{"formula": "YVO4", "sg": "I41/amd", "case": "Ga substituting for V, 1 in 8", "experimental value": "undoped YVO4 (I41/amd): band gap 3.7 eV (host lattice of activated phosphor)", "xc": "DSH", "calculated maximum gap around the Fermi energy [eV]": 2.807, "calculated ε(lowest unoccupied) − ε(highest occupied) [eV]": 1.345, "M_tot per cell [μB]": 2, "largest atomic spin magnetic moment [μB]": 0.478}
{"formula": "MnZnF4 (manganese zinc fluoride)", "sg": "P21/c", "case": "(010) slab, 4.8-Å-thick slab", "xc": "LDA+U", "remark": "not the ground state", "largest atomic spin magnetic moment [μB]": 4.549}
{"formula": "HgPtCl6 (mercury platinum chloride)", "sg": "C2/m", "case": "two-dimensional crystal, 2-layer", "xc": "r2SCAN+D3(BJ)", "electron affinity χ [eV]": 5.49}
{"formula": "Mn3GaN (manganese gallium nitride)", "sg": "R-3m", "case": "substitutional oxygen on the nitrogen site (O_{N}), substitution level 1/7", "xc": "DFT (LDA)", "DOS within ~0.4 eV of EF [states/eV per atom]": 0.809, "DOS spin polarization near EF [%]": -9.88, "M_tot per cell [μB]": 21.21, "largest atomic spin magnetic moment [μB]": 1.111}
{"formula": "NbFeGe (niobium iron germanide)", "sg": "Pnma", "case": "(010) slab, 7.6-Å-thick slab", "xc": "HSE03", "net magnetization [μB per atom]": 0.84}
{"formula": "AgCuS (copper silver sulfide)", "sg": "Cmcm", "experimental value": "AgCuS (room-temperature orthorhombic (beta), Cmc21): band gap 0.9 eV (optical diffuse reflectance)", "xc": "GAM", "calculated maximum gap around the Fermi energy [eV]": 0.481, "calculated ε(lowest unoccupied) − ε(highest occupied) [eV]": 0.481}
{"formula": "wurtzite ZnSe", "sg": "P63mc", "case": "Be substituting for Zn, 1 in 24", "experimental value": "undoped ZnSe (wurtzite, P63mc): band gap 2.8 eV", "xc": "DD-r2SCANH", "calculated maximum gap around the Fermi energy [eV]": 3.035, "calculated ε(lowest unoccupied) − ε(highest occupied) [eV]": 3.035}
{"formula": "Ni2ZnSn2Pb2 intermetallic", "sg": "Cm", "xc": "PBEsol+DMFT", "highest long-lived on-site d-electron moment in the paramagnetic (PM) phase [μB]": 0.042, "max. instantaneous d moment [μB]": 0.944, "quasi-particle mass in units of the bare band mass": 1.122}
{"formula": "Bi2Se2ClI", "sg": "P3m1", "case": "Ti substituting for Bi (6-fold site), 1 in 8", "xc": "PBEsol+SOC", "remark": "doubtful: the moment doesn't fit the electron count, so bands are partly filled on this k-mesh", "M_tot per cell [μB]": 0.807, "largest atomic spin magnetic moment [μB]": 0.673, "magnitude of the largest atomic orbital magnetic moment [μB]": 0.133}
{"formula": "CoO (cobaltous oxide)", "sg": "P63mc", "case": "(10-10) slab, 14.9-Å-thick slab", "experimental value": "CoO (Fm-3m): work function 4.6 eV (photoemission spectroscopy)", "xc": "DFT (r2SCAN)", "remark": "not the ground state; doubtful", "workfunction [eV]": 5.82}
{"formula": "KInCl3 (potassium indium chloride)", "sg": "R-3", "xc": "DFT (PBEsol)", "elastic stiffness constant C13 [GPa]": 13.85, "elastic stiffness constant C33 [GPa]": 20.62, "elastic stiffness constant C44 [GPa]": 6.74, "Poisson's ratio (Voigt–Reuss–Hill average)": 0.359}
{"formula": "Y2RhSi2", "sg": "P4/mbm", "xc": "N12", "calculated band gap [eV]": 0.00}
{"formula": "Li2CaGe", "sg": "Fm-3m", "case": "(110) surface, 11.6 Å film", "xc": "r2SCAN+D3(BJ)-ATM", "DOS within ~0.2 eV of EF [states/eV per atom]": 0.206}
{"formula": "LaPdSi (lanthanum palladium silicide)", "sg": "I41md", "xc": "DFT (PBEsol)", "average volume per atom [A^3/atom]": 21.7}
{"formula": "Y2Pt3NiGe4 (yttrium platinum nickel germanide)", "sg": "C222", "case": "substitutional lanthanum on the yttrium site (La_{Y}), substitution level 1/6", "xc": "DFT (r2SCAN)", "substitution energy [eV]": -0.28}
{"formula": "Bi3Sb3S2Te7", "sg": "P1", "case": "two-dimensional crystal, 2-layer", "xc": "r2SCAN+D4", "calculated band gap [eV]": 0.78}
{"formula": "CuInCl4 (copper indium chloride)", "sg": "I-4", "case": "neutral indium-on-copper antisite defect (In_{Cu}), supercell size: 30 atoms, reference: pure elements", "xc": "PET-OMat-S (machine-learned potential)", "remark": "doubtful: it relaxed to a cell whose proportions differ from the given one's by over 8%", "defect formation enthalpy ΔHf [eV]": -0.45}
{"formula": "Zn2Si3O8", "sg": "C2/m", "case": "neutral silicon self-interstitial (Si_{i}), supercell size: 39 atoms, reference: pure elements", "xc": "SevenNet-l3i5+D3(BJ) (machine-learned potential)", "defect formation enthalpy ΔHf [eV]": 0.71}
{"formula": "Zn4CdS2Se3", "sg": "R3m", "xc": "optB86b-vdW", "reciprocal of the direction-averaged inverse hole effective mass [m₀]": 0.249}
{"formula": "Ca3Pt4Si2 (calcium platinum silicide)", "sg": "C2/m", "case": "substitutional gallium on the silicon site (Ga_{Si}), substitution level 1/6", "xc": "TM", "remark": "doubtful: it includes the strain energy of another functional's geometry", "substitution energy [eV]": 0.40}
{"formula": "Au2BrI", "sg": "Cmme", "case": "neutral iodine-on-bromine antisite defect (I_{Br}), supercell size: 32 atoms, reference: pure elements", "xc": "optPBE-vdW", "remark": "doubtful: it includes the strain energy of another functional's geometry", "defect formation enthalpy ΔHf [eV]": 0.10}
{"formula": "V3Al", "sg": "P4/mmm", "case": "(110) surface, 6.5 Å film", "xc": "DFT (r2SCAN)", "mean distance to the closest neighbouring atom [angstrom]": 2.520, "geometric slab thickness excluding atomic radii [angstrom]": 4.478, "smallest interatomic separation [angstrom]": 2.444}
{"formula": "Zr3In2Al intermetallic", "sg": "P4/mmm", "case": "(110) slab, 8.7-Å-thick slab", "xc": "DFT (r2SCAN)", "surface energy σ [J m⁻²]": 1.42}
{"formula": "GaAl3P3Bi", "sg": "R3m", "xc": "DFT (LDA)", "formation energy from the elements [eV atom⁻¹]": -0.30}